Crystal, Space group, Theory, Remark, Result, experiment
Cs2Cd3Te4, Ibam, r2SCAN+rVV10, -, lattice thermal conductivity along a at 300 K by the Boltzmann equation in r2SCAN 0.56 W/(m K); lattice thermal conductivity along b at 300 K by the Boltzmann equation in r2SCAN 0.59 W/(m K); lattice thermal conductivity along c at 300 K by the Boltzmann equation in r2SCAN 0.44 W/(m K); free path beyond which half of the heat is carried at 300 K by the Boltzmann equation in r2SCAN 12.4 nm; mean lattice thermal conductivity with one isotope of each element at 300 K by the Boltzmann equation in r2SCAN 0.53 W/(m K); share of the heat-carrying phonons' scattering that is by four-phonon collisions at 300 K by the Boltzmann equation in r2SCAN 14.0 %, -
In2O3, Pbcn, DFT (r2SCAN), -, lattice thermal conductivity along a at 300 K by the Boltzmann equation in r2SCAN 11.72 W/(m K); lattice thermal conductivity along b at 300 K by the Boltzmann equation in r2SCAN 11.98 W/(m K); lattice thermal conductivity along c at 300 K by the Boltzmann equation in r2SCAN 11.79 W/(m K); free path beyond which half of the heat is carried at 300 K by the Boltzmann equation in r2SCAN 87.7 nm; mean lattice thermal conductivity with one isotope of each element at 300 K by the Boltzmann equation in r2SCAN 11.85 W/(m K); share of the heat-carrying phonons' scattering that is by four-phonon collisions at 300 K by the Boltzmann equation in r2SCAN 4.0 %, "In2O3 (Ia-3): thermal conductivity 13.1 W/(m K) (300 K), thermal conductivity 15 W/(m K) (single crystal, 300 K)"
ordered MgSe₀.₈S₀.₂, "Immm, no. 71", DFT (r2SCAN), -, lattice thermal conductivity along a at 300 K by the Boltzmann equation in r2SCAN 6.43 W/(m K); lattice thermal conductivity along b at 300 K by the Boltzmann equation in r2SCAN 5.62 W/(m K); lattice thermal conductivity along c at 300 K by the Boltzmann equation in r2SCAN 5.16 W/(m K); free path beyond which half of the heat is carried at 300 K by the Boltzmann equation in r2SCAN 137.6 nm; mean lattice thermal conductivity with one isotope of each element at 300 K by the Boltzmann equation in r2SCAN 5.82 W/(m K); share of the heat-carrying phonons' scattering that is by four-phonon collisions at 300 K by the Boltzmann equation in r2SCAN 10.9 %, -
AsIn₃P₂, "Cc, no. 9", r2SCAN+rVV10, -, lattice thermal conductivity along a at 300 K by the Boltzmann equation in r2SCAN 32.84 W/(m K); lattice thermal conductivity along b at 300 K by the Boltzmann equation in r2SCAN 29.74 W/(m K); lattice thermal conductivity along c at 300 K by the Boltzmann equation in r2SCAN 32.60 W/(m K); free path beyond which half of the heat is carried at 300 K by the Boltzmann equation in r2SCAN 733.0 nm; mean lattice thermal conductivity with one isotope of each element at 300 K by the Boltzmann equation in r2SCAN 31.52 W/(m K); share of the heat-carrying phonons' scattering that is by four-phonon collisions at 300 K by the Boltzmann equation in r2SCAN 27.0 %, -
Ti3GeO8, C222, DFT (r2SCAN), -, lattice thermal conductivity along a at 300 K by the Boltzmann equation in r2SCAN 12.88 W/(m K); lattice thermal conductivity along b at 300 K by the Boltzmann equation in r2SCAN 8.82 W/(m K); lattice thermal conductivity along c at 300 K by the Boltzmann equation in r2SCAN 12.77 W/(m K); free path beyond which half of the heat is carried at 300 K by the Boltzmann equation in r2SCAN 40.3 nm; mean lattice thermal conductivity with one isotope of each element at 300 K by the Boltzmann equation in r2SCAN 11.56 W/(m K); share of the heat-carrying phonons' scattering that is by four-phonon collisions at 300 K by the Boltzmann equation in r2SCAN 6.3 %, -
caesium tetratitanate (Cs₂Ti₄O₉), "C2/m, no. 12", DFT (r2SCAN), -, lattice thermal conductivity along a at 300 K by the Boltzmann equation in r2SCAN 0.98 W/(m K); lattice thermal conductivity along b at 300 K by the Boltzmann equation in r2SCAN 4.13 W/(m K); lattice thermal conductivity along c at 300 K by the Boltzmann equation in r2SCAN 2.23 W/(m K); free path beyond which half of the heat is carried at 300 K by the Boltzmann equation in r2SCAN 8.0 nm; mean lattice thermal conductivity with one isotope of each element at 300 K by the Boltzmann equation in r2SCAN 2.45 W/(m K); share of the heat-carrying phonons' scattering that is by four-phonon collisions at 300 K by the Boltzmann equation in r2SCAN 7.1 %, -
NaIn5S8, F-43m, r2SCAN+rVV10, -, lattice thermal conductivity along a at 300 K by the Boltzmann equation in r2SCAN 1.80 W/(m K); lattice thermal conductivity along b at 300 K by the Boltzmann equation in r2SCAN 1.80 W/(m K); lattice thermal conductivity along c at 300 K by the Boltzmann equation in r2SCAN 1.80 W/(m K); free path beyond which half of the heat is carried at 300 K by the Boltzmann equation in r2SCAN 31.4 nm; mean lattice thermal conductivity with one isotope of each element at 300 K by the Boltzmann equation in r2SCAN 1.80 W/(m K); share of the heat-carrying phonons' scattering that is by four-phonon collisions at 300 K by the Boltzmann equation in r2SCAN 13.0 %, -
Mg2Ge3O8, C2/m, DFT (r2SCAN), -, lattice thermal conductivity along a at 300 K by the Boltzmann equation in r2SCAN 14.43 W/(m K); lattice thermal conductivity along b at 300 K by the Boltzmann equation in r2SCAN 18.55 W/(m K); lattice thermal conductivity along c at 300 K by the Boltzmann equation in r2SCAN 24.52 W/(m K); free path beyond which half of the heat is carried at 300 K by the Boltzmann equation in r2SCAN 83.4 nm; mean lattice thermal conductivity with one isotope of each element at 300 K by the Boltzmann equation in r2SCAN 19.56 W/(m K); share of the heat-carrying phonons' scattering that is by four-phonon collisions at 300 K by the Boltzmann equation in r2SCAN 2.6 %, -
CuGa₅Se₈, "P4̄2m, no. 111", DFT (r2SCAN), -, lattice thermal conductivity along a at 300 K by the Boltzmann equation in r2SCAN 7.32 W/(m K); lattice thermal conductivity along b at 300 K by the Boltzmann equation in r2SCAN 7.32 W/(m K); lattice thermal conductivity along c at 300 K by the Boltzmann equation in r2SCAN 4.75 W/(m K); free path beyond which half of the heat is carried at 300 K by the Boltzmann equation in r2SCAN 97.2 nm; mean lattice thermal conductivity with one isotope of each element at 300 K by the Boltzmann equation in r2SCAN 6.60 W/(m K); share of the heat-carrying phonons' scattering that is by four-phonon collisions at 300 K by the Boltzmann equation in r2SCAN 10.0 %, -
As₂PSr, "C2/m, no. 12", DFT (r2SCAN), without scattering by electrons, lattice thermal conductivity along a at 300 K by the Boltzmann equation in r2SCAN 3.68 W/(m K); lattice thermal conductivity along b at 300 K by the Boltzmann equation in r2SCAN 2.74 W/(m K); lattice thermal conductivity along c at 300 K by the Boltzmann equation in r2SCAN 2.10 W/(m K); mean lattice thermal conductivity with one isotope of each element at 300 K by the Boltzmann equation in r2SCAN 2.75 W/(m K); lattice thermal conductivity in its best direction at 300 K by the Boltzmann equation in r2SCAN 3.68 W/(m K), -
Ag₂HgSiTe₄, "I4̄2m, no. 121", r2SCAN+rVV10, -, lattice thermal conductivity along a at 300 K by the Boltzmann equation in r2SCAN 0.48 W/(m K); lattice thermal conductivity along b at 300 K by the Boltzmann equation in r2SCAN 0.48 W/(m K); lattice thermal conductivity along c at 300 K by the Boltzmann equation in r2SCAN 0.40 W/(m K); free path beyond which half of the heat is carried at 300 K by the Boltzmann equation in r2SCAN 12.9 nm; mean lattice thermal conductivity with one isotope of each element at 300 K by the Boltzmann equation in r2SCAN 0.45 W/(m K); share of the heat-carrying phonons' scattering that is by four-phonon collisions at 300 K by the Boltzmann equation in r2SCAN 38.0 %, -
BiO₄Ti, "P1̄, no. 2", DFT (r2SCAN), -, lattice thermal conductivity along a at 300 K by the Boltzmann equation in r2SCAN 3.29 W/(m K); lattice thermal conductivity along b at 300 K by the Boltzmann equation in r2SCAN 2.72 W/(m K); lattice thermal conductivity along c at 300 K by the Boltzmann equation in r2SCAN 2.85 W/(m K); free path beyond which half of the heat is carried at 300 K by the Boltzmann equation in r2SCAN 31.7 nm; mean lattice thermal conductivity with one isotope of each element at 300 K by the Boltzmann equation in r2SCAN 2.97 W/(m K); share of the heat-carrying phonons' scattering that is by four-phonon collisions at 300 K by the Boltzmann equation in r2SCAN 8.7 %, -
Cl₃IrTe₆, "R3̄c, no. 167", r2SCAN+rVV10, -, lattice thermal conductivity along a at 300 K by the Boltzmann equation in r2SCAN 0.63 W/(m K); lattice thermal conductivity along b at 300 K by the Boltzmann equation in r2SCAN 0.63 W/(m K); lattice thermal conductivity along c at 300 K by the Boltzmann equation in r2SCAN 3.08 W/(m K); free path beyond which half of the heat is carried at 300 K by the Boltzmann equation in r2SCAN 15.5 nm; mean lattice thermal conductivity with one isotope of each element at 300 K by the Boltzmann equation in r2SCAN 1.46 W/(m K); share of the heat-carrying phonons' scattering that is by four-phonon collisions at 300 K by the Boltzmann equation in r2SCAN 19.0 %, -
AlCuSeTe, "Cc, no. 9", DFT (r2SCAN), -, lattice thermal conductivity along a at 300 K by the Boltzmann equation in r2SCAN 6.57 W/(m K); lattice thermal conductivity along b at 300 K by the Boltzmann equation in r2SCAN 6.19 W/(m K); lattice thermal conductivity along c at 300 K by the Boltzmann equation in r2SCAN 7.10 W/(m K); free path beyond which half of the heat is carried at 300 K by the Boltzmann equation in r2SCAN 157.7 nm; mean lattice thermal conductivity with one isotope of each element at 300 K by the Boltzmann equation in r2SCAN 6.74 W/(m K); share of the heat-carrying phonons' scattering that is by four-phonon collisions at 300 K by the Boltzmann equation in r2SCAN 12.4 %, -
AlGa₂Te₃, "C2/m, no. 12", r2SCAN+D4, -, lattice thermal conductivity along a at 300 K by the Boltzmann equation in r2SCAN 1.95 W/(m K); lattice thermal conductivity along b at 300 K by the Boltzmann equation in r2SCAN 11.38 W/(m K); lattice thermal conductivity along c at 300 K by the Boltzmann equation in r2SCAN 2.64 W/(m K); share of the heat-carrying phonons' scattering that is by four-phonon collisions at 300 K by the Boltzmann equation in r2SCAN 8.0 %; free path beyond which half of the heat is carried at 300 K by the Boltzmann equation in r2SCAN 66.6 nm; mean lattice thermal conductivity with one isotope of each element at 300 K by the Boltzmann equation in r2SCAN 5.88 W/(m K), -
Cu2Al2Se3S, C2, DFT (r2SCAN), -, lattice thermal conductivity along a at 300 K by the Boltzmann equation in r2SCAN 5.86 W/(m K); lattice thermal conductivity along b at 300 K by the Boltzmann equation in r2SCAN 5.50 W/(m K); lattice thermal conductivity along c at 300 K by the Boltzmann equation in r2SCAN 5.64 W/(m K); free path beyond which half of the heat is carried at 300 K by the Boltzmann equation in r2SCAN 140.8 nm; mean lattice thermal conductivity with one isotope of each element at 300 K by the Boltzmann equation in r2SCAN 5.75 W/(m K); share of the heat-carrying phonons' scattering that is by four-phonon collisions at 300 K by the Boltzmann equation in r2SCAN 14.0 %, -
InRbTe₂, "I4/mcm, no. 140", DFT (r2SCAN), -, lattice thermal conductivity along a at 300 K by the Boltzmann equation in r2SCAN 0.69 W/(m K); lattice thermal conductivity along b at 300 K by the Boltzmann equation in r2SCAN 0.69 W/(m K); lattice thermal conductivity along c at 300 K by the Boltzmann equation in r2SCAN 2.09 W/(m K); free path beyond which half of the heat is carried at 300 K by the Boltzmann equation in r2SCAN 10.9 nm; mean lattice thermal conductivity with one isotope of each element at 300 K by the Boltzmann equation in r2SCAN 1.17 W/(m K); share of the heat-carrying phonons' scattering that is by four-phonon collisions at 300 K by the Boltzmann equation in r2SCAN 16.5 %, -
Cu₂SeTe₂Zr, "C2/m, no. 12", DFT (r2SCAN), -, lattice thermal conductivity along a at 300 K by the Boltzmann equation in r2SCAN 1.97 W/(m K); lattice thermal conductivity along b at 300 K by the Boltzmann equation in r2SCAN 3.64 W/(m K); lattice thermal conductivity along c at 300 K by the Boltzmann equation in r2SCAN 1.56 W/(m K); free path beyond which half of the heat is carried at 300 K by the Boltzmann equation in r2SCAN 53.9 nm; mean lattice thermal conductivity with one isotope of each element at 300 K by the Boltzmann equation in r2SCAN 2.43 W/(m K); share of the heat-carrying phonons' scattering that is by four-phonon collisions at 300 K by the Boltzmann equation in r2SCAN 7.8 %, -
BaSiTeO6, P312, DFT (r2SCAN), -, lattice thermal conductivity along a at 300 K by the Boltzmann equation in r2SCAN 10.60 W/(m K); lattice thermal conductivity along b at 300 K by the Boltzmann equation in r2SCAN 10.60 W/(m K); lattice thermal conductivity along c at 300 K by the Boltzmann equation in r2SCAN 4.99 W/(m K); free path beyond which half of the heat is carried at 300 K by the Boltzmann equation in r2SCAN 28.0 nm; mean lattice thermal conductivity with one isotope of each element at 300 K by the Boltzmann equation in r2SCAN 8.84 W/(m K); share of the heat-carrying phonons' scattering that is by four-phonon collisions at 300 K by the Boltzmann equation in r2SCAN 5.0 %, -
Al₁₀MgO₁₆, "R3m, no. 160", DFT (r2SCAN), -, lattice thermal conductivity along a at 300 K by the Boltzmann equation in r2SCAN 26.04 W/(m K); lattice thermal conductivity along b at 300 K by the Boltzmann equation in r2SCAN 26.04 W/(m K); lattice thermal conductivity along c at 300 K by the Boltzmann equation in r2SCAN 25.18 W/(m K); free path beyond which half of the heat is carried at 300 K by the Boltzmann equation in r2SCAN 99.9 nm; mean lattice thermal conductivity with one isotope of each element at 300 K by the Boltzmann equation in r2SCAN 25.82 W/(m K); share of the heat-carrying phonons' scattering that is by four-phonon collisions at 300 K by the Boltzmann equation in r2SCAN 2.2 %, -
KO₆Te₂Y, "Pnma, no. 62", DFT (r2SCAN), -, lattice thermal conductivity along a at 300 K by the Boltzmann equation in r2SCAN 0.70 W/(m K); lattice thermal conductivity along b at 300 K by the Boltzmann equation in r2SCAN 1.34 W/(m K); lattice thermal conductivity along c at 300 K by the Boltzmann equation in r2SCAN 0.61 W/(m K); free path beyond which half of the heat is carried at 300 K by the Boltzmann equation in r2SCAN 4.6 nm; mean lattice thermal conductivity with one isotope of each element at 300 K by the Boltzmann equation in r2SCAN 0.90 W/(m K); share of the heat-carrying phonons' scattering that is by four-phonon collisions at 300 K by the Boltzmann equation in r2SCAN 26.9 %, -
LuMoO₄, "C2/c, no. 15", DFT (r2SCAN), without scattering by spins, lattice thermal conductivity along a at 300 K by the Boltzmann equation in r2SCAN 5.67 W/(m K); lattice thermal conductivity along b at 300 K by the Boltzmann equation in r2SCAN 4.84 W/(m K); lattice thermal conductivity along c at 300 K by the Boltzmann equation in r2SCAN 5.74 W/(m K); mean lattice thermal conductivity with one isotope of each element at 300 K by the Boltzmann equation in r2SCAN 5.53 W/(m K); lattice thermal conductivity in its best direction at 300 K by the Boltzmann equation in r2SCAN 6.05 W/(m K), -
trirutile zinc tantalate, -, DFT (r2SCAN), -, lattice thermal conductivity along a at 300 K by the Boltzmann equation in r2SCAN 4.72 W/(m K); lattice thermal conductivity along b at 300 K by the Boltzmann equation in r2SCAN 4.72 W/(m K); lattice thermal conductivity along c at 300 K by the Boltzmann equation in r2SCAN 4.15 W/(m K); free path beyond which half of the heat is carried at 300 K by the Boltzmann equation in r2SCAN 12.2 nm; mean lattice thermal conductivity with one isotope of each element at 300 K by the Boltzmann equation in r2SCAN 4.55 W/(m K); share of the heat-carrying phonons' scattering that is by four-phonon collisions at 300 K by the Boltzmann equation in r2SCAN 12.5 %, -
As₄CdIn₂Si, "I4̄2m, no. 121", r2SCAN+rVV10, -, lattice thermal conductivity along a at 300 K by the Boltzmann equation in r2SCAN 8.98 W/(m K); lattice thermal conductivity along b at 300 K by the Boltzmann equation in r2SCAN 8.98 W/(m K); lattice thermal conductivity along c at 300 K by the Boltzmann equation in r2SCAN 7.89 W/(m K); free path beyond which half of the heat is carried at 300 K by the Boltzmann equation in r2SCAN 186.7 nm; mean lattice thermal conductivity with one isotope of each element at 300 K by the Boltzmann equation in r2SCAN 8.69 W/(m K); share of the heat-carrying phonons' scattering that is by four-phonon collisions at 300 K by the Boltzmann equation in r2SCAN 15.3 %, -